crystal; space group; system; theory; remark; result; measured
AlB5N6; #157; -; DFT (LDA); doubtful: it includes the strain energy of another functional's geometry; formation enthalpy -1.71 eV per atom; -
t-ZrO2; -; (101) surface plane, 8.8 Å thick film; HSE06@PBE; -; computed lowest direct band-gap energy E_dir 5.882 eV; ZrO2 (tetragonal, P42/nmc): smallest direct gap 5.87 eV (film, nanostructure, 5 nm layers in Al2O3 nanolaminate, Al2O3 absorption subtracted, optical transmission and reflection)
LiAlBr4; Cmmm; (100) surface, 16.8 Å film; DFT-PBEsol; -; "mean nearest-neighbour distance 2.454 Å; vertical distance between the film's topmost and bottommost nuclei 15.76 Å; closest atom–atom distance 2.347 Å"; -
gamma-SnF2; -; (001) surface plane, 12.4 Å thick film; DFT-PBEsol; -; surface formation energy 0.15 J/m²; -
Ag2In3; -; (0001) surface slab, approximately 12 Å thick, with Sb on the outermost In sites; WC; doubtful; DOS near EF (about ±0.2 eV) 0.456 states/eV per atom; -
Al6AsP2Sb3; #157; -; DFT-r2SCAN; -; "hole eff. mass (directional harmonic avg.) 0.278 m0; polycrystalline shear modulus in the Voigt-Reuss-Hill approximation 38.26 GPa; Young's modulus (Voigt–Reuss–Hill average) 96.33 GPa; frequency of the highest optical mode at Γ in the computed cell 409.9 cm-1; energy of mixing ΔE_mix (reference states: Al2AsSb and Al2PSb, both in space group P3m1) -0.967 meV per atom"; -
cristobalite SiO2; #92; (001) surface plane, 7.1 Å thick film; PBE0@PBE; -; computed lowest direct band-gap energy E_dir 6.367 eV; bulk SiO2 (P42/mnm): optical gap 8.75 eV (single crystal, 290 K, optical absorption threshold)
Cs4RbF5; C2/m; (010) surface, 6.4 Å film; HSE06@PBE; -; valence band maximum below the vacuum level 6.63 eV; -
theta-Al2O3; -; (001) surface plane, 21.9 Å thick film; DFT-PBEsol; -; computed lowest direct band-gap energy E_dir 2.871 eV; bulk Al2O3 (α, R-3c): band gap 8.8 eV (300 K)
GeSn3Si2N8; Pm; -; PET-OMat-S (machine-learned potential); -; volume 14.1 A^3/atom; -
Ti4PdPt3Si4; P-43m; -; rVV10; -; electron band mass 0.52 m0; -
Ga2AlSb3; #44; (100) surface plane, 8.7 Å thick film; DFT-PBEsol; -; "mean nearest-neighbour distance 2.646 Å; vertical distance between the film's topmost and bottommost nuclei 7.156 Å; closest atom–atom distance 2.629 Å"; -
InGaSe2; #164; indium-site lead, -1.2% equibiaxial strain parallel to (0001), Pb doping level 12.5%; PBE+D3(BJ); doubtful: the moment doesn't fit the electron count, so bands are partly filled on this k-mesh; "net spin magnetisation per cell 0.707 Bohr magnetons; maximum atom-resolved spin moment 0.105 Bohr magnetons"; -
Sc2GaN3; #71; (010) surface plane, 4.5 Å thick film; DFT-PBEsol; -; EA 2.69 eV; -
BN; #42; 2D sheet, 5 monolayers; rev-vdW-DF2; -; hole eff. mass (directional harmonic avg.) 0.928 m0; -
Al4P3As; #160; neutral missing arsenic atom, 32-site supercell; DFT (LDA); -; "computed widest gap in the density of states around EF 0.707 eV; computed gap between the highest occupied and lowest unoccupied levels 0.000 eV"; -
Ba2LaNbO6; C2/m; (010) surface, 12.1 Å film; DFT-PBEsol; -; computed energy band gap 2.64 eV; -
Co2ZrSi2; #139; -; SevenNet-0 (machine-learned potential); -; volume 13.6 A^3/atom; -
HfTe5; Cmcm; sheet, 2 layers; PBE+D3(BJ); -; vacuum work function 4.40 eV; -
SiCO4; #20; -; HSE06@PBE; -; computed energy band gap 8.61 eV; -
TlGaSeTe; P-3m1; sheet, 1 layer; PBE+D3(BJ); -; formation enthalpy -0.11 eV per atom; -
LaCuO3; R-3c; (11-20) surface, 11.0 Å film; DFT-r2SCAN; doubtful: the cells may differ in a second way, such as a distortion that only some of them made, so their differences needn't come from the stated change; DOS near EF (about ±0.2 eV) 0.310 states/eV per atom; -
AgCuAl2O4; P-6m2; -; DFT-PBE; -; "computed widest gap in the density of states around EF 1.018 eV; computed gap between the highest occupied and lowest unoccupied levels 1.018 eV"; -
PdNiGeSi; #11; -; DFT-PBEsol; -; "cell parameter a 5.406 Å; b-axis length 3.428 Å; unit cell dimension c 5.997 Å; mass density 7.946 g/cm³; mean nearest-neighbour distance 2.359 Å; β angle of the conventional unit cell 90.35 degrees"; -
2H-GaP; -; -; HSE06@PBE; -; computed lowest direct band-gap energy E_dir 2.021 eV; GaP (P63mc): band gap 2.19 eV (nanostructure, film, 10 K, photoluminescence excitation)
Li; #229; substitutional lanthanum, substituted fraction x = 1/54; DFT-PBE; -; DOS near EF (about ±0.4 eV) 0.532 states/eV per atom; -
Ge2SeTe; #8; neutral tellurium on the selenium site (site 2 of 3), vs. pure elements, 36 atoms/cell; DFT-PBEsol; -; formation enthalpy 0.37 eV; -
tetragonal WSi2; #139; neutral missing silicon atom, -3.6% biaxial (001) strain, 27-atom supercell, W-rich conditions; RPBE; -; formation enthalpy 0.92 eV; -
WVS2Se2; #156; neutral sulfur on the vanadium site, 24-site supercell; PBE+D3(BJ); -; "average displacement of first-nearest-neighbor atoms away from the defect site 0.112 Å; maximum change in position of a host atom 0.176 Å"; -
Y2Al2GeSi; #12; -; DFT-PBE; -; formation enthalpy -0.66 eV per atom; -
cubic Na3Bi; -; -; AM05; -; computed energy band gap 0.00 eV; Na3Bi (6-layer polytype, P63/mmc): band gap 0.07 eV (film, 3 layers, 4.5 K, scanning tunnelling spectroscopy)
ZnO; #44; oxygen-site nitrogen, -4.5% equibiaxial strain parallel to (110), N doping level 6.25%; DFT-PBEsol; -; "computed widest gap in the density of states around EF 0.520 eV; computed gap between the highest occupied and lowest unoccupied levels 0.000 eV"; undoped ZnO (P63mc): band gap 3.3 eV (298 K)